SiCCl3F3 (C2/m): theory against experiment

Volume. Calculations give 20.76 Å³/atom with r2SCAN+D4, 20.69 Å³/atom with r2SCAN+D3(BJ), 20.1 Å³/atom with r2SCAN+rVV10, 21.98 Å³/atom with HSE06+D3, 18.43 Å³/atom with LDA, 22.06 Å³/atom with BEEF-vdW, 20.46 Å³/atom with PET-MAD-S 1.6+D3(BJ) (machine-learned potential), 20.16 Å³/atom with rVV10, 20.09 Å³/atom with r2SCAN+rVV10+SOC, 19.27 Å³/atom with optB88-vdW, 20.87 Å³/atom with r2SCAN+D3(BJ)-ATM and 21.5 Å³/atom with SevenNet-l3i5+D3(BJ) (machine-learned potential). Measurements give 21.24 Å³/atom (diffraction).